Compound; Space group; Case; Functional; Remark; Result; experimental value
MgCdZnO3; P3m1; +1% biaxial strain in the (11-20) plane; LDA; -; volume 11 Å³/atom; -
α-Mg3Sb2; -; -; PBEsol; -; energy of formation -0.4 eV/atom; formation enthalpy -0.649 eV/atom (trigonal, 298 K)
Sn4Ge4Se7Te; Pm, #6; +3% axial strain along [100] at fixed cross-section; LDA; -; computed smallest direct gap 0.765 eV; -
WMoO6 (tungsten molybdenum oxide); P21/m, #11; +3% axial strain along [001] at fixed cross-section; PBE; -; uniaxial stress, positive in tension 5.768 GPa; -
AgCuCr2O4 (silver copper chromium oxide); C2/m, #12; +2.25% [100]/[010] shear strain; SevenNet-l3i5+D3(BJ) (machine-learned potential); -; "energy relative to the unstrained cell 0.346 meV/atom; shear stress 0.422 GPa"; -
Ge4SSe2Te; Pm, #6; +4.5% uniaxial strain parallel to [010]; rev-vdW-DF2; -; "hole mass (harmonic mean over directions) 0.325 m_e; energy relative to the unstrained cell 6.995 meV/atom; uniaxial stress, positive in tension 2.054 GPa"; -
tetragonal HfO2; -; under 3 GPa pressure; LDA; without LO-TO splitting; top optical phonon 696 cm-1; HfO2 (P21/c) at ambient pressure: highest zone-centre phonon 773 cm⁻¹ (Raman scattering)
La2LuFeO6 (lanthanum lutetium iron oxide); P4/mmm, #123; under 5 GPa pressure; PBEsol; -; "lattice constant a 4.032 Å; lattice constant c 7.732 Å; density 7.989 g/cm³; mean distance to the nearest neighbour 2.083 Å; mean distance from the Lu site to its 6 nearest neighbours 2.038 Å"; -
TiTaCo6; P4/mmm; +1.5% biaxial strain in the (100) plane; WC; -; net moment 0.5 μB/atom; -
Nb2SSe2Te; P3m1, #156; -; rev-vdW-DF2; -; energy of formation -0.8 eV/atom; -
WMoS2Se2; P-6m2, #187; -; B3PW91; -; computed band gap 1.4 eV; WMoS2Se2 (alloy, P63/mmc): optical gap 1.74 eV (nanostructure, UV-Vis absorbance)
Cd2ZnSeTe2; Imm2, #44; +4.5% [010]/[001] shear strain; LDA; -; "mean distance to the nearest neighbour 2.609 Å; shortest distance from Cd to its first shell of neighbours 2.622 Å; longest distance from Cd to its first shell of neighbours 2.762 Å"; -
Ba2SbNbO6; P4/mmm, #123; -; MACE-MPA-0 (machine-learned potential); -; "shear modulus (Hill average) 55.33 GPa; Young's modulus (Hill average) 141.2 GPa; elastic constant C11 215.7 GPa; elastic constant C12 61.22 GPa; elastic constant C13 56.99 GPa; elastic constant C33 170.6 GPa"; -
Ta2V3CN4; Cm, #8; -; PBEsol; -; computed band gap 0.0 eV; -
TaGeSi; I4mm, #107; -; PBE; -; volume 16 Å³/atom; -
YScBN3; P3m1, #156; -; PBEsol; -; lowest optical phonon at the zone centre (negative if imaginary) -505.7 cm⁻¹; -